Within r2SCAN meta-GGA, Mg<sub>5</sub>Zn<sub>6</sub> [Cmmm, #65] is found to have a permittivity at 633 nm (ε1) of -23 and a permittivity at 633 nm (ε2) of 34.
Within r2SCAN meta-GGA, CuSn<sub>4</sub>S<sub>8</sub> [F-43m, #216] is found to have a mean Bader basin volume (Cu) of 14.7 Å³, a mean Bader basin volume (Sn) of 15.3 Å³ and a mean Bader basin volume (S) of 26.7 Å³.
Pt2InSe3 [P-3m1] was studied in r2SCAN meta-GGA, where its absorption of a small sphere in water (400 to 700 nm) equals 14 μm²/μm³ and its absorption of a small sphere in water (700 to 1350 nm) equals 6.9 μm²/μm³.
Within r2SCAN meta-GGA, Zr<sub>6</sub>CoRh<sub>5</sub> [Immm, #71] is found to have a formation energy of -0.72 eV/atom.
RbAgPu<sub>2</sub>Te<sub>4</sub> [Cmcm, #63] was studied in r2SCAN+rVV10, where its volume equals 34.2 Å³/atom.
ScTaB<sub>4</sub> [P6/mmm, #191] was studied in r2SCAN meta-GGA, where its volume equals 9.4 Å³/atom.
RbK2MgBr5 [Immm] was studied in r2SCAN+rVV10, where its energy above hull equals 26 meV/atom, its cohesive energy equals 3.20 eV/atom and its density equals 3.24 g/cm³.
Within r2SCAN meta-GGA, Ta<sub>4</sub>ZnC<sub>2</sub>As [P-6m2, #187] is found to have an interband ε2 (0.5 eV) of 44, an interband ε2 (0.75 eV) of 36, an interband ε2 (1 eV) of 38, an interband ε2 (1.25 eV) of 31, an interband ε2 (1.5 eV) of 25 and an interband ε2 (2 eV) of 21.
Within r2SCAN meta-GGA, Ba<sub>3</sub>CaCu [Pm-3m, #221] is found to have an interband ε2 (0.5 eV) of 52, an interband ε2 (0.75 eV) of 36, an interband ε2 (1 eV) of 30, an interband ε2 (1.25 eV) of 26, an interband ε2 (1.5 eV) of 15 and an interband ε2 (2 eV) of 5.4.
Within r2SCAN meta-GGA, Zr<sub>3</sub>Ni<sub>8</sub>Pt [R3m, #160] is found to have an interband ε2 (3 eV) of 15 and an interband ε2 (5 eV) of 9.6.
Na<sub>2</sub>LiAlAs<sub>2</sub> [Cmce, #64] was studied in r2SCAN meta-GGA, where its energy above hull equals 0.0 meV/atom, its cohesive energy equals 2.95 eV/atom and its density equals 3.11 g/cm³.
BaTe<sub>4</sub>O<sub>9</sub> [C2/c, #15] was studied in r2SCAN meta-GGA, where its r2SCAN gap without the coupling equals 3.54 eV.
PdAgAu [C2, #5] was studied in r2SCAN meta-GGA, where its permittivity at 633 nm (ε1) equals -6.9 and its permittivity at 633 nm (ε2) equals 16.
Within r2SCAN+rVV10, K<sub>3</sub>Ag<sub>2</sub>SnCl<sub>9</sub> [P-3m1, #164] is found to have an interband onset of 1.24 eV, a sunlight absorbed by an opaque piece of 87 %, a daylight through a 10 nm film of 85 %, a width of hyperbolic range of 0.00 eV and a mean interband ε2 from 800 to 2500 nm of 0.95.
Within r2SCAN meta-GGA, La<sub>4</sub>Hf<sub>3</sub>O<sub>12</sub> [P-1, #2] is found to have an electrons per atom (filled shells, O 2p) of 4.8 and a band centre from the valence band top (filled shells, O 2p) of -1.77 eV.
Within r2SCAN+U, TlPuSn<sub>2</sub>I<sub>8</sub> [P2/m, #10] is found to have an electrons per atom (filled shells, Tl 6s) of 2.0, a band centre from the valence band top (filled shells, Tl 6s) of -4.17 eV, an electrons per atom (filled shells, Tl 6p) of 1.0, an electrons per atom (filled shells, Pu 6d) of 2.0, an electrons per atom (filled shells, Pu 5f) of 5.3 and a band centre from the valence band top (filled shells, Pu 5f) of -1.40 eV.
YNi<sub>4</sub>P<sub>3</sub> [P4/mmm, #123] was studied in r2SCAN meta-GGA, where its mean interband ε2 from 800 to 2500 nm equals 19.
CaAl2Ge2 [P-3m1] was studied in r2SCAN meta-GGA, where its bulk modulus equals 64 GPa.
Ca3La2Au2 [C2/m] was studied in r2SCAN meta-GGA, where its mean Bader basin volume (Ca) equals 18.3 Å³, its mean Bader basin volume (La) equals 40.6 Å³ and its mean Bader basin volume (Au) equals 44.9 Å³.
Ti<sub>4</sub>CoBi<sub>2</sub> [I4/mcm, #140] was studied in r2SCAN meta-GGA, where its formation energy equals -0.33 eV/atom.
K<sub>2</sub>Nb<sub>3</sub>Cl<sub>9</sub> [C2/m, #12] was studied in r2SCAN+rVV10, where its nearest neighbours (Nb–Cl) equals 2.45 Å and its nearest neighbours (K–Cl) equals 2.99 Å.
Pt<sub>2</sub>Ga<sub>3</sub> [P-3m1, #164] was studied in r2SCAN meta-GGA, where its resistivity times mean free path along worst axis equals 25.8 ×10⁻¹⁶ Ω m².
Within r2SCAN shifted to the HSE06 gap+SOC, WSe2 [P63mc] is found to have a refractive index at long wavelengths of 3.43, an electronic permittivity of 11.8, a refractive index at 589 nm of 4.06, a birefringence at long wavelengths of 0.703, a birefringence at 589 nm of 1.233 and an onset of direct absorption at 1 per μm of 1.70 eV. In the lab, WSe2 (P63/mmc) shows a refractive index of 4.5 (at 589 nm, only one index listed). In the lab, WSe2 (layered, uniaxial, P63/mmc) shows a size of the birefringence of 1.34 (at 1550 nm, optically negative, spectroscopic ellipsometry).
LaAsS [Pnma] was studied in r2SCAN meta-GGA, where its mean Bader charge (La) equals 1.82 e, its mean Bader charge (As) equals -0.53 e and its mean Bader charge (S) equals -1.29 e.